Calculated properties

According to SevenNet-0 (machine-learned potential), GeSi3 in Cm has a volume per atom of 21.1 Å³ per atom.

According to PET-OMAD-S (machine-learned potential), PdAu4Cu3Sn4 in C2/m (+1.6% [010] uniaxial strain) has a volume per atom of 17.9 Å³ per atom.

At the LDA level, rock-salt KCl in Fm-3m shows a volume per atom of 28.3 Å³ per atom. In experiments on it, the volume is 31.15 Å³/atom (diffraction).

According to PET-OMat-S (machine-learned potential), PbGeCl4 in R-3m has a volume per atom of 26.7 Å³ per atom.

According to PET-OMAD-S (machine-learned potential), CsCuBr3 in C222_1 (-1.5% (010) biaxial strain) has a volume per atom of 28.7 Å³ per atom. In the lab, unstrained CsCuBr3 (C2221) shows a volume of 30.98 Å³/atom (diffraction).

At the PBE level, AlVO4 in P6_3mc shows a volume per atom of 21.5 Å³ per atom.

According to MACE-MPA-0 (machine-learned potential), fluorite-type PtSn2 has a volume per atom of 23.5 Å³ per atom. As measured, it has a volume of 22.25 Å³/atom (diffraction).

At the PBE level, Ni3S4 in Fd-3m shows a volume per atom of 15.0 Å³ per atom. Measurements on Ni3S4 (Fd-3m) find a volume of 16.05 Å³/atom (diffraction).

According to PBEsol, TaVCN in P31m (+1.5% [11-20] uniaxial strain) has a volume per atom of 10.0 Å³ per atom.

According to PBE+U, Na4Mn5O12 in P-3 has a volume per atom of 10.8 Å³ per atom.

At the r2SCAN+D4 level, Te-I shows a volume per atom of 34.6 Å³ per atom. In the lab, Te (P3121) shows a volume of 33.77 Å³/atom (diffraction).

At the PET-MAD-S 1.6 (machine-learned potential) level, A-type La2O3 (+1% [1-100] uniaxial strain) shows a volume per atom of 16.3 Å³ per atom. Experimentally, unstrained La2O3 (Ia-3) has a volume of 18.62 Å³/atom (diffraction).